Calculated properties

Calculations on cubic NiHgF₃ (Pm3̄m) with LDA yield a D(E) averaged from about 0.2 eV below to about 0.2 eV above EF of 0.726 states/eV per atom, a spin polarisation near the Fermi level of -15.53 % and a highest spin magnetic moment among all atomic sites of 1.584 Bohr magnetons.
Calculations on SiC (Cm) (+1.6% uniaxial strain along [010]) with LDA yield a D(E) averaged from about 0.2 eV below to about 0.2 eV above EF of 0.205 states/eV per atom.
Calculations on trigonal Zn₈S₅Se₃ (P3m1) with MACE-MPA-0 (machine-learned potential) yield a bulk modulus B of 64 GPa.
With r2SCAN0, we obtain for ScInN2 (P4/mmm) (-0.5% uniaxial strain along [110]) a theoretical direct gap Eg,dir of 3.014 eV.
With PBE, we obtain for orthorhombic Ru₃Cu (Pmm2) a D(E) averaged from about 0.2 eV below to about 0.2 eV above EF of 1.242 states/eV per atom and a mean Fermi speed of 2.798 10⁵ m/s.
With r2SCAN, we obtain for monoclinic TaMo₂ReS₈ (P2/m) (remark: doubtful: it includes the strain energy of another functional's geometry) a formation energy from the elements of -0.70 eV per atom.
With WC, we obtain for tetragonal Sr₂TiMnO₆ (P4/mmm) (on the lattice of Ca2TiMnO6) (remark: doubtful) a D(E) averaged from about 0.2 eV below to about 0.2 eV above EF of 0.075 states/eV per atom and a spin polarisation near the Fermi level of 98.46 %.
With PBEsol, we obtain for tetragonal RbZn₄As₃ (P4/mmm) (-1.6% uniaxial strain along [110]) a cell parameter a of 4.116 angstrom, a c lattice constant of 10.24 angstrom, a ρ_calc of 5.473 g/cm³, an average distance from each atom to its closest neighbor of 2.636 angstrom, a shortest bond length from Zn to its first coordination sphere of 2.484 angstrom and a first-shell Zn bond distance (max.) of 3.235 angstrom. When unstrained RbZn4As3 (P4/mmm) is measured, a = 4.171, c = 10.355 Å (200 K, diffraction).
Calculations on ScTiN2 (Pmmn) with PET-MAD-S 1.6 (machine-learned potential) yield a formation energy from the elements of -2.12 eV per atom.
Calculations on B1 zinc oxide with r2SCAN yield a theoretical direct gap Eg,dir of 2.913 eV. In experiments on ZnO (wurtzite, P63mc), the band gap is 3.2 eV.
Calculations on orthorhombic Hf₂ZrTiO₈ (Cmmm) (-2.4% biaxial strain in the (010) plane) with PBEsol (remark: without LO-TO splitting) yield an ω_max(Γ) of 844 cm⁻¹.
Calculations on orthorhombic NbMo (Cmmm) (+3% biaxial strain in the (100) plane) with PBEsol (remark: without LO-TO splitting) yield an ω_max(Γ) of 226 cm⁻¹.
Calculations on monoclinic Ta₂W₃CrC₆ (Cm) with PET-OMat-S (machine-learned potential) (remark: without LO-TO splitting) yield an ω_max(Γ) of 667 cm⁻¹.
With PBEsol, we obtain for LiGa3 (Pm-3m) a lowest optical phonon frequency at Γ (imaginary shown as negative) of 95.16 cm⁻¹.
Calculations on orthorhombic In₃P₂As (Imm2) with PBEsol+D3 yield a lowest optical phonon frequency at Γ (imaginary shown as negative) of 53.46 cm⁻¹.
Calculations on wurtzite GaP (P63mc) with HSEsol yield a theoretical band gap Eg of 2.14 eV. As measured, GaP (wurtzite, P63mc) has a band gap of 2.13 eV (nanostructure, 4 K).
With EAM (force field), we obtain for A15 Zr₃Au (remark: without LO-TO splitting) an ω_max(Γ) of 264 cm⁻¹.
With PBEsol, we obtain for MnCoNi6 (P4/mmm) (+0.8% biaxial strain in the (001) plane) a cell parameter a of 3.514 angstrom, a c lattice constant of 6.941 angstrom, a ρ_calc of 9.027 g/cm³, an average distance from each atom to its closest neighbor of 2.452 angstrom, a shortest bond length from Co to its first coordination sphere of 2.441 angstrom and a first-shell Co bond distance (max.) of 2.485 angstrom.
Calculations on SnGe (P63mc) with GFN1-xTB (tight binding) yield an atomic volume of 28.3 Å3/atom.
With LDA, we obtain for 2H-WSSe (P63mc) a formation energy from the elements of -0.81 eV per atom.
With PBEsol, we obtain for tetragonal Ba₂CaTeO₆ (I4/m) (remark: doubtful) an average distance from each atom to its closest neighbor of 2.151 angstrom, a c lattice constant of 8.399 angstrom and a ⟨dNN⟩ (Te site, 6-fold coordination) of 1.939 angstrom.
With PBE, we obtain for Ge2TiO6 (I4/mmm) a theoretical band gap Eg of 0.00 eV.
Calculations on tetragonal HfAgGa₂ (P4/mmm) (-3% biaxial strain in the (001) plane) with PBE yield a D(E) averaged from about 0.2 eV below to about 0.2 eV above EF of 0.332 states/eV per atom, a mean Fermi speed of 7.030 10⁵ m/s and an average of the two in-plane principal stresses (tension taken as positive) of -5.942 GPa.
With SevenNet-0 (machine-learned potential), we obtain for rhombohedral ScIn₂AlO₆ (R3) an elastic constant C44 of 66.77 GPa, a VRH Poisson's ratio of 0.312, a longitudinal sound velocity vl (polycrystalline) of 6.734 km/s, a polycrystalline transverse sound velocity of 3.518 km/s and a ΘD (elastic) of 517.2 K.